Calculated properties

We ran PET-OMat-S (machine-learned potential) on NiAgSrAs2 (space group I-4m2, tetragonal) and found that its formation energy is -0.46 eV per atom.
When AlSe (space group C2/m, monoclinic) is calculated with r2SCAN+D3(BJ), the formation energy is -0.75 eV per atom.
When ordered Sn0.5Si0.5O2 (space group C2, monoclinic) is calculated with DFT-LDA (remark: doubtful: it includes the strain energy of another functional's geometry), the formation energy is -2.25 eV per atom.
When GdN (space group Fm-3m, cubic) is calculated with DFT (PBE), the formation energy is -1.59 eV per atom. In the lab, it shows a formation enthalpy of -331 kJ/mol (rock salt).
When ZnCd2MgTe4 (space group I-4, tetragonal) is calculated with DFT (PBE), the formation energy is -0.55 eV per atom.
When ordered Ta0.5Nb1.5O5 (space group Pm, monoclinic) is calculated with r2SCAN meta-GGA, the formation energy is -2.89 eV per atom.
When Pb2Ge2SeS2Te3 (space group Cm) is calculated with DFT-LDA, the formation energy is -0.15 eV per atom.
We ran DFT (PBE) on SnC (space group Pnnm, orthorhombic) (remark: doubtful: it includes the strain energy of another functional's geometry) and found that its formation energy is 0.82 eV per atom.
When ordered Sn0.2Ge0.8 (space group C2/m, monoclinic) is calculated with MACE-MPA-0 (machine-learned potential), the formation energy is 0.04 eV per atom.
When YPb2VO6 (space group Amm2) is calculated with DFT (PBEsol), the formation energy is -2.21 eV per atom.
When Al2CuRh (space group P4/mmm, tetragonal) is calculated with rVV10 (remark: doubtful: it includes the strain energy of another functional's geometry), the formation energy is -0.61 eV per atom.
When PbBaS2O6 (space group P2_1/m, monoclinic) is calculated with optB88-vdW (remark: doubtful: it includes the strain energy of another functional's geometry), the formation energy is -1.98 eV per atom.
We ran PET-OMAD-S (machine-learned potential) on TiSn3S4Se4 (space group C2/m) and found that its formation energy is -0.57 eV per atom.
When La4S5O (space group Cm, monoclinic) is calculated with MACE-MPA-0 (machine-learned potential), the formation energy is -2.40 eV per atom.
We ran PET-OMAD-S (machine-learned potential) on PbSiS3 (space group R3c, rhombohedral) and found that its formation energy is -0.45 eV per atom.
When monoclinic GaTe is calculated with DFT-LDA (remark: doubtful: it includes the strain energy of another functional's geometry), the formation energy is -0.34 eV per atom. In the lab, it shows a formation enthalpy of -78 kJ/mol (298 K, calorimetry).
We ran AM05 on cubic Ti2CuS4 and found that its formation energy is -1.26 eV per atom.
When a sheet of ZrSeTe (space group P3m1, trigonal) (1-layer-thick film) is calculated with vdW-DF-C09, the formation energy is -1.05 eV per atom.
When orthorhombic ZnCl2 is calculated with MACE-MPA-0 (machine-learned potential), the formation energy is -1.28 eV per atom. In the lab, it shows a formation enthalpy of -415.1 kJ/mol (at 298 K).
We ran DFT (PBEsol) on Sc2O3 (space group R-3, rhombohedral) and found that its formation energy is -3.55 eV per atom. In experiments on Sc2O3 (Ia-3), the formation enthalpy is -1908 kJ/mol (298 K, Kubaschewski thermochemical tables).
When GeSiO4 (space group F222) is calculated with DFT (PBE), the formation energy is -2.18 eV per atom.
We ran DFT-LDA on As4S2Se2BrCl3 (space group Pm, monoclinic) (remark: doubtful: it includes the strain energy of another functional's geometry) and found that its formation energy is -0.50 eV per atom.
We ran DFT (PBEsol) on ordered HgS0.8Te0.2 (space group I-4m2, tetragonal) and found that its formation energy is -0.15 eV per atom.
When SnSrS3 (space group Pnma, orthorhombic) is calculated with DFT (PBE) (remark: doubtful: it includes the strain energy of another functional's geometry), the formation energy is -1.08 eV per atom.
When NaLiPNbS6 (space group R3) is calculated with r2SCAN meta-GGA (remark: doubtful: it includes the strain energy of another functional's geometry), the formation energy is -0.80 eV per atom.
When double perovskite TaAlSr2O6 (space group Fm-3m, cubic) is calculated with RPBE (remark: doubtful: it includes the strain energy of another functional's geometry), the formation energy is -2.83 eV per atom.
We ran AM05 on CsKSe (space group F-43m) (remark: doubtful: it includes the strain energy of another functional's geometry) and found that its formation energy is -1.02 eV per atom.
When RbCsS3 (space group Cmc2_1, orthorhombic) is calculated with PBEsol+D3, the formation energy is -1.21 eV per atom.
When a sheet of FeCl3 is calculated with MACE-MPA-0 (machine-learned potential) (remark: not the ground state), the formation energy is -0.85 eV per atom.
We ran DFT (PBEsol) on Cu3InO2 (space group P2, monoclinic) (remark: doubtful: it includes the strain energy of another functional's geometry) and found that its formation energy is -0.36 eV per atom.
When ordered Sc0.5Ga0.5N (space group R-3m, rhombohedral) is calculated with DFT (PBE) (remark: doubtful: it includes the strain energy of another functional's geometry), the formation energy is -0.95 eV per atom.
We ran DFT (PBE) on NbZr2TiSi4 (space group Pm) and found that its formation energy is -0.79 eV per atom.